monoclinic ordered Ge1.5Si1.5N4 [Cc, No. 9], +1% (100) biaxial strain by PET-OMAD-S (machine-learned potential) => volume 11.6 Å³ per atom
tetragonal LaCu2Ge2 [I4/mmm, No. 139] by GGA-PBEsol => volume 17.6 Å³ per atom
cubic Laves phase SrIr2, +1% (001) biaxial strain by PW91 => volume 19.6 Å³ per atom
orthorhombic Ge2ZrSiO6 [Amm2, No. 38] by SevenNet-l3i5 (machine-learned potential) => volume 13.2 Å³ per atom
orthorhombic Cu4Ag2GaSn [Amm2, No. 38], +2% (010) biaxial strain by GGA-PBEsol => volume 14.5 Å³ per atom
Cd2SeTe [P-4m2], -2.4% biaxial strain in the (001) plane by PBE+SOC => volume 32.0 Å³ per atom
orthorhombic Fe2PtPdNi4 [Pmmm, No. 47], -1% (001) biaxial strain by PET-OMat-S (machine-learned potential) => volume 12.2 Å³ per atom
B1 BaS by GGA-PBEsol => volume 31.7 Å³ per atom; vs experimental value: volume = 32.58 Å³/atom (diffraction)
tetragonal RuFe2Ni [P4/mmm, No. 123], uniaxial strain ε = +3% along [001] by CHGNet 0.3.0 (machine-learned potential) => volume 12.3 Å³ per atom
orthorhombic Co3Al [Pmmn, No. 59] by MACE-MPA-0 (machine-learned potential) => volume 11.5 Å³ per atom
rutile NiF2 [P4_2/mnm, No. 136] by GGA-PBE (remark: not the ground state) => volume 11.5 Å³ per atom; vs experimental value: volume = 11.11 Å³/atom (diffraction)
Ti3Co3Ge2Si [P-6], +1% biaxial strain in the (0001) plane by PET-MAD-S 1.6 (machine-learned potential) => volume 13.4 Å³ per atom
InGaO3 [R-3c] by MACE-MPA-0+D3(BJ) (machine-learned potential) => volume 11.0 Å³ per atom; vs experimental value: InGaO3 (P63/mmc): volume = 11.42 Å³/atom (diffraction)
orthorhombic HfGeO4 [Cmmm, No. 65], uniaxial strain ε = +0.75% along [010] by GGA-PBE => volume 11.3 Å³ per atom; vs experimental value: unstrained HfGeO4 (I41/a): volume = 10.34 Å³/atom (diffraction)
monoclinic ordered Hf0.25Ti0.75Si0.5Ge0.5 [Pm, No. 6], uniaxial strain ε = -1.2% along [100] by GGA-PBE => volume 16.1 Å³ per atom
orthorhombic GeHf2O6 [C222, No. 21] by GGA-PBE => volume 22.4 Å³ per atom
orthorhombic CsAuCuCl3 [Ama2, No. 40] by PET-MAD-S 1.6 (machine-learned potential) => volume 28.8 Å³ per atom
tetragonal Li4VO4 [I-4, No. 82] by LDA => volume 11.9 Å³ per atom
orthorhombic Nb2Ru4CuAl3 [Amm2, No. 38], -0.8% (010) biaxial strain by r²SCAN => volume 14.2 Å³ per atom
alpha-Si3N4 [P31c, No. 159], +1.5% (0001) biaxial strain by GGA-PBEsol => volume 10.8 Å³ per atom; vs experimental value: unstrained Si3N4 (P31c): volume = 10.49 Å³/atom (diffraction)
tetragonal ZrW2N3 [I4/mmm, No. 139] by SevenNet-0 (machine-learned potential) => volume 10.9 Å³ per atom
η-AuSn4 [Ccce, No. 68] by GGA-PBEsol => volume 24.8 Å³ per atom; vs experimental value: AuSn4 (Aea2): volume = 24.84 Å³/atom (diffraction)
Sn5SSeTe3 [I4mm], +1% biaxial strain in the (110) plane by GGA-PBE => volume 31.4 Å³ per atom
monoclinic MnV2O6 [C2/m, No. 12], at p = 4 GPa by MACE-MPA-0 (machine-learned potential) => volume 11.4 Å³ per atom